At the DFT (r2SCAN) level, TiNbPt$_3$Al$_3$ (Pmm2) shows a density of states within about 0.2 eV of the Fermi level of 0.570 states/eV per atom. According to DFT (r2SCAN), MgCdCo$_2$O$_4$ (Cmmm) has a density of 6.365 g/cm³ and a mean distance from the Co site to its 6 nearest neighbours of 2.187 Å. According to PET-MAD-S 1.6 (machine-learned potential), La$_2$CuAu$_3$In$_4$ (P$\bar{4}$m2) has a lowest optical phonon at the zone centre (negative if imaginary) of -33.46 cm⁻¹. According to optB88-vdW, AuZn$_2$ (Immm) (remark: doubtful: it relaxed to a cell whose proportions differ from the given one's by over 8%) has a bulk modulus of 123 GPa. At the hybrid DFT (HSE06) level, Ag$_5$PO$_4$Te (P4/nmm) shows a formation energy of -0.94 eV per atom. At the optPBE-vdW level, C$_6$H$_4$ClN$_3$ (P$\bar{1}$) (remark: doubtful) shows a mean electron effective mass of 4.03 electron masses. According to DFT (r2SCAN), Mg$_2$NiAl (P6$_3$/mmc) (+1.5% uniaxial strain along [1-100]) has a mean transverse strain of -0.506 %. At the DFT (r2SCAN) level, LaAgSbF (P4/nmm) (-2% uniaxial strain along [001]) shows a lattice constant a of 4.326 Å, a lattice constant c of 9.090 Å, a density of 7.565 g/cm³, a mean distance to the nearest neighbour of 2.735 Å, a shortest distance from Ag to its first shell of neighbours of 2.850 Å and a longest distance from Ag to its first shell of neighbours of 3.059 Å. At the SevenNet-0 (machine-learned potential) level, Ca$_4$Pd$_3$Zn (Pmm2) shows a shear modulus (Hill average) of 15.12 GPa, a Young's modulus (Hill average) of 40.58 GPa, a Poisson's ratio (Hill average) of 0.342, a longitudinal speed of sound in a polycrystal of 3.716 km/s, a transverse speed of sound in a polycrystal of 1.822 km/s and an elastic Debye temperature of 208.8 K. At the DFT (LDA) level, WNi$_3$ (P6$_3$/mmc) shows a density of states within about 0.2 eV of the Fermi level of 0.971 states/eV per atom. According to PBEsol+DMFT, CaRhF$_6$ (R$\bar{3}$) has a largest lasting moment of a d shell in the paramagnet of 0.920 μB and a largest instantaneous moment of a d shell of 1.344 μB. At the N12 level, Sr$_3$C (Cmme) (at 1 GPa) shows a volume of 33.4 Å³ per atom. At the PET-OMat-S (machine-learned potential) level, Ni$_2$V$_2$O$_7$ (C2/c) (remark: not the ground state) shows a volume of 13.9 Å³ per atom. Experiment gives Ni2V2O7 (P21/c) a volume of 11.33 Å³/atom (diffraction). At the PBEsol+DMFT level, Ni$_2$Cu (P$\bar{3}$m1) (+0.75% biaxial strain in the (0001) plane) shows a largest lasting moment of a d shell in the paramagnet of 0.293 μB, a largest instantaneous moment of a d shell of 1.020 μB and a mass enhancement of the quasiparticles of 2.209. According to hybrid DFT (HSE06), hexagonal InGaO3 (P63/mmc) (+2.25% shear strain between [11-20] and [0001]) has a computed smallest direct gap of 3.504 eV, an energy relative to the unstrained cell of 1.839 meV/atom and a shear stress of 2.279 GPa. Experiment gives unstrained InGaO3 (β-Ga2O3 type, C2/m) a band gap of 3.3 eV (approximate). According to DFT (PBEsol), HfZr$_4$Zn (P4/mmm) (-0.75% biaxial strain in the (100) plane) has a volume of 20.6 Å³ per atom. According to PET-OMat-S (machine-learned potential), Ti2Co4GaAl (P4/mmm) (P4/mmm order with 67% unlike pairs) has a volume of 12.4 Å³ per atom. According to DFT (PBEsol), CsCl-type ZrRh has a bulk modulus of 181 GPa. At the DFT (r2SCAN) level, Sn$_6$Ge$_5$Si (P3m1) (-1.6% biaxial strain in the (0001) plane) shows a strain normal to the (0001) plane of 0.757 %. At the OFR2 level, Mg$_2$Hf$_2$SnO$_8$ (C2/m) shows a computed smallest direct gap of 3.962 eV. According to DFT (r2SCAN), WCu$_3$ (Immm) has an elastic Debye temperature of 277.7 K. According to rVV10, C$_5$FeO$_5$ (C2/c) (remark: doubtful) has a hole mass (harmonic mean over directions) of 5.873 m_e. According to rev-vdW-DF2, BaBi$_2$Nb$_2$O$_9$ (I4/mmm) has an onset of strong absorption (10 per μm) of 3.101 eV, a reflectance at 589 nm of 23.03 %, a refractive index at 589 nm of 2.845, an extinction coefficient at 589 nm of 0.008, a refractive index at 193 nm of 1.794 and an extinction coefficient at 193 nm of 1.317. At the PET-OMat-S (machine-learned potential) level, IrCo$_6$Ni$_5$ (Cmmm) (+4.5% uniaxial strain along [001], other dimensions held) shows an energy relative to the unstrained cell of 18.77 meV/atom and a uniaxial stress, positive in tension of 11.72 GPa. According to MACE-MPA-0 (machine-learned potential), CrIr$_2$ (Cm) has a bulk modulus of 296 GPa. At the OFR2 level, HfNbMo$_2$N$_4$ (P$\bar{3}$m1) (P-3m1 order with 0% unlike pairs) (remark: doubtful: it includes the strain energy of another functional's geometry) shows an energy relative to the P3m1 order of -3.643 meV/atom. According to DFT (r2SCAN), LaCe$_2$In$_2$ (Imm2) (+1.6% uniaxial strain along [100]) has a net magnetic moment of 0.39 μB per atom. At the HISS+SOC level, Au$_2$Pb$_5$ (R$\bar{3}$m) (at 0.5 GPa) shows a computed band gap of 0.00 eV. According to MACE-MPA-0 (machine-learned potential), Zr4Pd5In (P4/mmm) (+2% uniaxial strain along [110], other dimensions held) has an energy relative to the unstrained cell of 3.360 meV/atom and a uniaxial stress, positive in tension of 2.780 GPa. According to PBEsol+SOC, HfZn$_3$Ga$_3$ (R$\bar{3}$m) (-1.5% biaxial strain in the (0001) plane) has a density of states within about 0.2 eV of the Fermi level of 0.259 states/eV per atom. According to SevenNet-l3i5 (machine-learned potential), Ba$_2$GaTaO$_6$ (Fm$\bar{3}$m) has a shear modulus (Hill average) of 79.73 GPa, a Young's modulus (Hill average) of 202.9 GPa, a Poisson's ratio (Hill average) of 0.272, a longitudinal speed of sound in a polycrystal of 5.786 km/s, a transverse speed of sound in a polycrystal of 3.237 km/s and an elastic Debye temperature of 449.9 K. According to hybrid DFT (HSE06), MoAl$_5$ (P6$_3$22) has a volume of 15.2 Å³ per atom. Experimentally, MoAl5 (P6322) has a volume of 15.43 Å³/atom (diffraction).